C6H6O6U (Pnnm): calculated and measured properties

Volume. Calculations give 11.16 Å³/atom with r²SCAN+rVV10. In the lab it is 12.02 Å³/atom (300 K, diffraction).